AgInTeSe in #25; DFT (PBE); volume per atom 32.2 A^3/atom
Pb3Si2C in #119; MACE-MPA-0 (machine-learned potential); volume per atom 25.8 A^3/atom
AuCdSn2 in #164; PET-MAD-S 1.6 (machine-learned potential); volume per atom 25.1 A^3/atom
In4AlGaP3As3 in #8; r2SCAN meta-GGA; volume per atom 25.1 A^3/atom
Cd12Se9TeS2 in #8; DFT (PBE); volume per atom 29.7 A^3/atom
B20 RuGe in #198; SevenNet-0 (machine-learned potential); volume per atom 14.7 A^3/atom
Hf2ZrMoC4 in #12; DFT (PBE); volume per atom 12.0 A^3/atom
B3 AlP; LAK; volume per atom 20.8 A^3/atom
TiTaWMo in #35; SevenNet-l3i5 (machine-learned potential); volume per atom 16.5 A^3/atom
Ga4PN3 in #8; r2SCAN meta-GGA; volume per atom 13.8 A^3/atom
1T-PtSe2 in #164; PBE+D3(BJ); volume per atom 19.8 A^3/atom; vs measured: volume = 20.18 Å³/atom (diffraction)
Nb2C in #164; DFT (PBE); volume per atom 14.1 A^3/atom
C54 TiGe2 in Fddd; r2SCAN meta-GGA; volume per atom 15.8 A^3/atom; vs measured: volume = 15.97 Å³/atom (diffraction)
TaSbO5 in #6; MACE-MPA-0 (machine-learned potential) (remark: doubtful); volume per atom 14.2 A^3/atom
HfPdSi in Pnma; CHGNet 0.3.0 (machine-learned potential); volume per atom 16.3 A^3/atom; vs measured: volume = 16.05 Å³/atom (diffraction)
CdZnSn2O6 in R3; SevenNet-0 (machine-learned potential); volume per atom 12.7 A^3/atom
ordered In0.125Ga0.5Al0.375Sb0.125As0.875 in #6; DFT (PBEsol); volume per atom 24.1 A^3/atom
AlVSe4 in #10; PBE+D3(BJ); volume per atom 20.2 A^3/atom
In2GaP2As in Imm2; PET-OMat-S (machine-learned potential); volume per atom 25.5 A^3/atom
Mo2WO9 in #164; DFT (PBEsol); volume per atom 13.6 A^3/atom
CoNiCu in P3m1; PET-OMat-S (machine-learned potential); volume per atom 11.1 A^3/atom
ordered Sn0.25Si0.125Ge0.625 in #46; PET-OMat-S (machine-learned potential); volume per atom 26.5 A^3/atom
ordered CdSe0.25S0.75 in #215; PET-OMat-S (machine-learned potential); volume per atom 27.1 A^3/atom
ordered Hf0.25Ti0.75N in #12; DFT (PBEsol); volume per atom 9.9 A^3/atom